r²SCAN gives Hf3GeO8 [P-43m] a volume of 10.7 Å³/atom.
r2SCAN+rVV10 gives CsC8 [P6/mmm] a volume of 14.1 Å³/atom.
HSEsol predicts that KNa2As [Pmmn] has a volume of 29.1 Å³/atom.
r2SCAN+rVV10 gives Rb2Co3Ni6In6Sn5 [R-3m] a volume of 20.4 Å³/atom.
HSE predicts that rutile ZnF2 has a volume of 11.8 Å³/atom. Experiment gives ZnF2 (P42/mnm) a volume of 11.56 Å³/atom (diffraction).
r²SCAN predicts that BiZr8Te15 [C2/m] has a volume of 31.9 Å³/atom.
HSE predicts that 9R-SiC [R3m] has a volume of 10.3 Å³/atom. Measurements on SiC (P3m1) find a volume of 10.35 Å³/atom (diffraction).
HSE predicts that CaLaMgTaO6 [Pc] has a volume of 12.3 Å³/atom.
r²SCAN predicts that Lu3HfV4O12 [P21/m] has a volume of 10.9 Å³/atom.
r²SCAN predicts that NaBiTi2O6 [Pmc21] has a volume of 11.6 Å³/atom.
r²SCAN predicts that Ti3N4 [C2/m] has a volume of 10.6 Å³/atom.
r²SCAN gives TaIr5Ga2 [I4/mmm] a volume of 14.4 Å³/atom.
r²SCAN gives Ba3Ni17Ga10 [P-3m1] a volume of 15.2 Å³/atom.
r2SCAN+U gives FeAl8(AsO4)9 [C2] a volume of 13.8 Å³/atom.
r²SCAN predicts that LuZn3As3 [P-3m1] has a volume of 20.9 Å³/atom.
r2SCAN+rVV10 predicts that Lu2SeS2 [P3121] has a volume of 24.5 Å³/atom.
r²SCAN gives ZnGa2SnN4 [I-42m] a volume of 12.4 Å³/atom.
r2SCAN+rVV10 gives Pb2WO5 [Cc] a volume of 14.7 Å³/atom.
r²SCAN predicts that KAlSe2 [I4/mcm] has a volume of 26.2 Å³/atom.
r²SCAN gives RbScHf3N5 [R3m] a volume of 13.2 Å³/atom.
r²SCAN predicts that TlCd2O2(BO3) [P2/m] has a volume of 12.8 Å³/atom.
r2SCAN+rVV10 gives Al4(P2S6)3 [C2] a volume of 20.4 Å³/atom.
r2SCAN+rVV10 predicts that In4AsP3 [Pmn21] has a volume of 26.1 Å³/atom.
r²SCAN gives CaPd2B [P6222] a volume of 16.2 Å³/atom.
r2SCAN+rVV10 predicts that Y2ZrC2 [P-3m1] has a volume of 18.6 Å³/atom.
r2SCAN+rVV10 predicts that Mo2Re3O2N8H5 [Cm] has a volume of 9.1 Å³/atom.
r²SCAN gives HfTi2WC4 [P63/mmc] a volume of 10.7 Å³/atom.
HSE gives InAlS2 [C2/c] a volume of 26.0 Å³/atom.
r2SCAN+rVV10 gives Pa3BrO8 [C2/m] a volume of 15.3 Å³/atom.
LDA predicts that Zr2SiAsSeS [P-4m2] has a volume of 17.4 Å³/atom.
r²SCAN predicts that Ag3PbZn2O6 [C2/m] has a volume of 13.5 Å³/atom.
r²SCAN predicts that Zr5Hg4C2N2 [P-3m1] has a volume of 16.5 Å³/atom.